Compound; Symmetry; Method; Volume [Å³ per atom]; experiment
tetragonal Ba2DyUO6; I4/m; r2SCAN+U; 16.5; -
RaMnI4; I41/amd; r2SCAN+U+rVV10; 49.5; -
tetragonal Zr2V6Sb9; P4/nmm; r²SCAN; 20.8; -
TaCoIr; P63/mmc; r²SCAN; 13.9; -
tetragonal La3O4Te; P4/mmm; r²SCAN; 21.2; -
trigonal Sr2CaTe3; P-3m1; r2SCAN+rVV10; 35.3; -
Y8CuAl2; C2/m; r²SCAN; 27.5; -
monoclinic Sc2NiPdBi2; Pm; r²SCAN; 21.3; -
monoclinic Sc6Ge2TeS3; C2/m; r²SCAN; 20.2; -
triclinic C10H15N3O8; P1; r2SCAN+rVV10; 8.3; volume 8.78 Å³/atom (291 K, diffraction)
monoclinic Co2Ni3Pt2; C2/m; r²SCAN; 12.2; -
triclinic CaH4P2O8; P-1; r²SCAN; 10.8; volume 10.05 Å³/atom (diffraction)